At the BLYP level, cubic ZrFeRhGa (F4̄3m, No. 216) shows a volume of 15.5 Å³/atom.
At the HSE06 level, monoclinic Ca₆Se₃S₂ (C2/m, No. 12) shows a lowest Γ-point phonon frequency excluding acoustic modes (imaginary reported as negative) of 108.2 cm⁻¹.
At the r2SCAN level, trigonal BaCa₂SrNb₂O₉ (P3̄m1, No. 164) shows a theoretical Eg of 3.61 eV.
According to PBEsol, cubic LiNbIrTl (F4̄3m, No. 216) has an incompressibility of 167 GPa.
According to HSE06, Ge7STe6 (R-3m) (on the lattice of Sn7STe6) has a theoretical Eg of 1.05 eV.
According to PBEsol, rhombohedral MgMn₂Zn₄O₇ (R3m, No. 160) (remark: not the ground state) has a magnetic moment of 0.70 μ_B/atom.
At the r²SCAN+D4 level, hexagonal LaCO₃F (P6̄2m, No. 189) ([0001]–[112̄0] shear strain: +2.4%) shows an average high-frequency dielectric constant of 3.103 and a n_avg (long-wavelength limit, mean over directions) of 1.761.
At the HSE06 level, L12 Pt₃Ga shows a formation enthalpy of -0.59 eV per atom. When it is measured, the formation enthalpy is -165 kJ/mol (powder, direct synthesis calorimetry at 1373 K).